First-principles data

Q: What does DFT (r2SCAN) give for maslovite (BiPtTe)?
A: The average volume per atom is 25 Å³/atom.

Q: What does DFT (r2SCAN) give for CrIrO<sub>4</sub> (I4<sub>1</sub>md)?
A: The average volume per atom is 10 Å³/atom.

Q: What does DFT (r2SCAN) give for LaTiNbO<sub>6</sub> (P312)?
A: The average volume per atom is 14 Å³/atom.

Q: What does DFT (r2SCAN) give for Ca3Co4Ge4 (I-43m)?
A: The average volume per atom is 18 Å³/atom.

Q: What does DFT (r2SCAN) give for InHf4N3 (P63/mmc)?
A: The average volume per atom is 14 Å³/atom.

Q: What does DFT (r2SCAN) give for Ag2CdSiS4 (I-42m)?
A: The average volume per atom is 22 Å³/atom.

Task: estimate the DFT (r2SCAN) result for Sc<sub>7</sub>Ni<sub>2</sub>Te<sub>2</sub> (Imm2).
Answer: average volume per atom 22 Å³/atom

Q: What does hybrid DFT (HSE06) give for Rb<sub>3</sub>NaTe<sub>2</sub> (Ibam)?
A: The average volume per atom is 45 Å³/atom.

Q: What does DFT (r2SCAN) give for HfZr<sub>2</sub>Ge<sub>2</sub> (P4/mbm)?
A: The average volume per atom is 19 Å³/atom.

Task: estimate the DFT (r2SCAN) result for V<sub>2</sub>SnC MAX phase.
Answer: average volume per atom 14 Å³/atom

Task: estimate the DFT (r2SCAN) result for La<sub>2</sub>Ni<sub>2</sub>Ag (Cmmm).
Answer: average volume per atom 22 Å³/atom

Q: What does DFT (r2SCAN) give for HfPt (P-3m1) (nonmagnetic calculation)?
A: The average volume per atom is 18 Å³/atom.
In experiments on HfPt (Pm-3m), the volume is 16.85 Å³/atom (diffraction).